Crystal; Symmetry; Case; experiment; Functional; Result
SnPtSe4; -; sheet, -1% biaxial strain in its plane; -; PET-MAD-S 1.6 (machine-learned potential); "energy relative to the unstrained cell 2.288 meV/atom; mean in-plane stress, positive in tension -0.893 N/m"
bcc Fe; Im-3m, no. 229; -1% biaxial strain in the (001) plane; unstrained Fe (bcc, Im-3m): saturation moment per atom 2.2 μB; DFT-r2SCAN; net magnetic moment 2.61 μB/atom
RhCo; R-3m, no. 166; -; -; DFT-PBEsol; volume 12.2 Å³/atom
Li6ZnO4; P42/nmc, no. 137; -; -; RPBE; lowest optical phonon at the zone centre (negative if imaginary) 125.8 cm⁻¹